Crystal & Symmetry & System & Theory & Remark & Result & measured \\
\hline
antifluorite Na$_{2}$S & Fm$\bar{3}$m & -0.5% (001) biaxial strain & GW (G0W0@PBE) & - & computed min. direct gap 4.196 eV & - \\
NiAs-type NiBi & P6$_{3}$/mmc & +2% [0001] uniaxial strain, lateral dimensions fixed & DFT-LDA & - & frequency of the lowest Γ-point optical mode (negative values denote imaginary frequencies) 93.93 cm-1 & - \\
ZrMoCS & P-6m2 & P-6m2 order with 100% unlike pairs & DFT (PBEsol) & - & mean atomic volume 13.7 Å³ per atom & - \\
La$_{3}$Fe$_{2}$AlO$_{9}$ & Cmmm & - & PET-OMat-S (machine-learned potential) & without LO-TO splitting & highest optical phonon frequency at Γ 702 cm-1 & - \\
GaAlSb2 & R3m & +1% biaxial strain in the (0001) plane & DFT-LDA & without LO-TO splitting & highest optical phonon frequency at Γ 322 cm-1 & - \\
Cd5HgZn2Se8 & P3m1 & - & DFT (PBE) & - & mean atomic volume 28.4 Å³ per atom & - \\
PtNiAl$_{2}$ & Pmn2$_{1}$ & +1% (100) biaxial strain & DFT (PBE) & - & near-Fermi-level density of states (DOS, window half-width ≈ 0.2 eV) 0.366 states/eV per atom; strain energy E$_{s}$ 1.471 meV/atom; average in-plane normal stress (+ tensile, − compressive) 1.727 GPa & - \\
HfSnGe$_{2}$O$_{8}$ & I$\bar{4}$ & +1.6% [001] uniaxial strain, lateral dimensions fixed & DFT (PBEsol) & - & electron effective mass m* 0.27 m_e & - \\
HfZrNb$_{4}$N$_{6}$ & C2/m & - & PET-OMat-S (machine-learned potential) & - & E$_{form}$ -1.26 eV per atom & - \\
HfZrI$_{4}$Cl$_{4}$ & P2 & - & PBE+D3(BJ) & - & frequency of the lowest Γ-point optical mode (negative values denote imaginary frequencies) 24.96 cm-1; mean high-frequency relative permittivity 4.281 & - \\
NaMgNdHg & F$\bar{4}$3m & uniaxial strain ∥ [001]: -1% & DFT (PBE) & not the ground state & magnetization M 0.98 μB/atom & - \\
D03 Fe$_{3}$Ga & - & FM ordering & revPBE & - & mean atomic volume 12.4 Å³ per atom & Fe3Ga (Pm-3m): volume 12.67 Å³/atom (diffraction) \\